Formula; Space group; System; experiment; Theory; Cell volume per atom [Å³/atom]
FeNi15Zn4; P-1; -; -; r2SCAN; 11.1
layered LiTiO2; R-3m; -; -; r2SCAN; 9.1
CaB5C2N2H3; Cm; -; -; HSE06; 9.0
Zr2CoRu; Fm-3m; -; -; r2SCAN; 17.0
GaGe4KSe10; I-4; -; -; r2SCAN+rVV10; 35.0
molybdenum ditelluride; P63/mmc; -; volume 24.96 Å³/atom (diffraction); HSE06+D3; 22.9
LiBC8; C2/m; -; -; r2SCAN; 9.4
Ba2Ca2H5KS4Sr2; Ccce; -; -; r2SCAN; 23.1
Al3B12HV3; P-62m; spin-paired calculation; -; r2SCAN; 7.9
Mo9O23F8; Pc; -; -; r2SCAN+U+rVV10; 13.2
C48Ga8Li19; P-3m1; -; -; r2SCAN+rVV10; 10.2
AsIn2LiSeTe; Imm2; -; -; r2SCAN+rVV10; 28.7
copper vanadium telluride; P3m1; -; -; r2SCAN+rVV10; 24.1
Cu2HgS2SnTe2; C2; -; -; r2SCAN+rVV10; 25.1
Ba3Ir2O9; P-3m1; -; -; r2SCAN; 14.6
O8Si3Sr2; P21/c; -; -; HSE06; 14.3